rVV10 predicts that triclinic C8H28F6N2O4V2 [P-1, #2] has a volume of 8.7 Å³/atom.
DFT-r2SCAN gives tetragonal Ba4SbTe2F [I4/mmm, #139] a volume of 40.9 Å³/atom.
DFT-PBEsol gives tetragonal Hf3Pd5 [P4/mmm, #123] a volume of 16.7 Å³/atom.
r²SCAN+D3(BJ) gives monoclinic ordered VSe0.25S0.75Te [Cm, #8] a volume of 21.9 Å³/atom.
DFT-PBEsol gives V2MoSn [Ama2] (+1.5% biaxial strain in the (010) plane) a volume of 15.4 Å³/atom.
HSE06+D3 predicts that trigonal ordered Ga0.5Al0.5Se0.875S0.125 [P3m1, #156] (at a pressure of 4.5 GPa) has a volume of 21.9 Å³/atom.
PET-OMAD-S (machine-learned potential) gives orthorhombic ZrVW [Imma, #74] a volume of 17.0 Å³/atom.
rigid-ion Morse (force field) gives monoclinic TiGeO4 [C2/m, #12] (C2/m-ordered, unlike-pair fraction 75%) a volume of 10.8 Å³/atom.
PET-MAD-S 1.6+D3(BJ) (machine-learned potential) predicts that monoclinic CH8AsN3O4 [P21/c, #14] has a volume of 9.1 Å³/atom. In the lab, it shows a volume of 9.58 Å³/atom (295 K, diffraction).
r²SCAN+D3(BJ) predicts that orthorhombic InB3N4 [Imm2, #44] has a volume of 11.4 Å³/atom.
GFN1-xTB (tight binding) gives monoclinic Pb3CdSeTe3 [Cm, #8] (at a pressure of 2 GPa) a volume of 27.9 Å³/atom.
MACE-MPA-0 (machine-learned potential) gives Co3AgNi4 [P4/mmm] a volume of 11.8 Å³/atom.